We ran r2SCAN+rVV10 on Ba3CeTe7 (space group Imm2) and found that its volume is 37.8 Å³ per atom.

When NiPdPtGe (space group Fmmm) is calculated with r2SCAN meta-GGA, the volume is 13.7 Å³ per atom.

We ran r2SCAN+rVV10 on BaZr(BO3)2 (space group R-3) and found that its volume is 12.9 Å³ per atom. Experiment gives BaZr(BO3)2 (R3c) a volume of 13.07 Å³/atom (diffraction).

We ran r2SCAN meta-GGA on Ti2MoAl (space group Fm-3m) and found that its volume is 15.9 Å³ per atom.

We ran r2SCAN meta-GGA on LuB2C (space group Pbam) and found that its volume is 10.1 Å³ per atom.

When NiSbSe (space group P213) is calculated with GGA-PBE, the volume is 19.2 Å³ per atom. In the lab, it shows a volume of 18.79 Å³/atom (diffraction).

When SrMnCl4 (space group P2/c) is calculated with r2SCAN+U, the volume is 25.7 Å³ per atom.

When RbMn2AlO6 (space group C2/m) is calculated with r2SCAN+rVV10, the volume is 13.9 Å³ per atom.

We ran r2SCAN+D4 on SbCl3F2 (space group I4) and found that its volume is 24.7 Å³ per atom. Experimentally, it has a volume of 24.89 Å³/atom (diffraction).

When Na2MoO3(SeO3) (space group P213) is calculated with r2SCAN+U, the volume is 14.3 Å³ per atom. Experimentally, it has a volume of 14.69 Å³/atom (diffraction).

When CsMgSbF6 (space group F-43m) is calculated with HSE06 hybrid DFT, the volume is 17.4 Å³ per atom.

We ran r2SCAN meta-GGA on K2RhTl (space group Fm-3m) and found that its volume is 30.2 Å³ per atom.